When TaMoO4 (space group I4_1md) is calculated with r2SCAN+U (remark: without LO-TO splitting), the top optical phonon is 825 cm-1.
We ran r2SCANh on V2O5 (space group P21/c) (remark: without LO-TO splitting) and found that its top optical phonon is 1117 cm-1. As measured, V2O5 (layered V2O5 (PDF 41-1426), Pmmn) has a highest zone-centre phonon of 996 cm⁻¹ (powder, operando Raman spectroscopy).
When strontium metaborate (SrB2O4) (space group P6_3/mcm) is calculated with r2SCAN+rVV10 (remark: without LO-TO splitting), the top optical phonon is 1604 cm-1.
When CsLuCdSe3 (space group Cmcm) is calculated with HSEsol (remark: without LO-TO splitting), the top optical phonon is 219 cm-1.
We ran PBE0 on ErReO5 (space group I-4) (remark: without LO-TO splitting) and found that its top optical phonon is 1068 cm-1.
When LiLuF4 (space group P21/c) is calculated with r2SCAN meta-GGA (remark: without LO-TO splitting), the top optical phonon is 578 cm-1.
When ordered Hf0.5Ti0.5O2 (space group I4_1/amd) is calculated with r2SCAN meta-GGA (remark: without LO-TO splitting), the top optical phonon is 928 cm-1.
We ran r2SCAN+U on Mn2TiO6 (space group C2/m) (remark: without LO-TO splitting) and found that its top optical phonon is 807 cm-1.
When Cs2Hf3O6(O2) (space group P2_1/m) is calculated with r2SCAN0 (remark: without LO-TO splitting), the top optical phonon is 995 cm-1.
When Cu2Al2TeSe3 (space group C2) is calculated with HSE06 hybrid DFT (remark: without LO-TO splitting), the top optical phonon is 363 cm-1.
When Zn8Si18O41(BO3)2 (space group P1) is calculated with r2SCAN meta-GGA (remark: without LO-TO splitting), the top optical phonon is 1431 cm-1.
When trirutile V2WO6 is calculated with r2SCAN+U (remark: without LO-TO splitting), the top optical phonon is 843 cm-1.
When beta-Al2TiO5 (space group Cmcm) is calculated with HSE06 hybrid DFT (remark: without LO-TO splitting), the top optical phonon is 907 cm-1.
When orthorhombic CaVO3 (space group Pnma) is calculated with r2SCAN+U (remark: without LO-TO splitting), the top optical phonon is 775 cm-1.
When Hf3Ni3Sb4 (space group I-43d) is calculated with r2SCAN meta-GGA (remark: without LO-TO splitting), the top optical phonon is 283 cm-1.
We ran r2SCAN meta-GGA on gadolinia (Gd2O3) (space group C2/m) (remark: without LO-TO splitting) and found that its top optical phonon is 601 cm-1. Experimentally, Gd2O3 (Ia-3) has a highest zone-centre phonon of 569 cm⁻¹ (powder, Raman).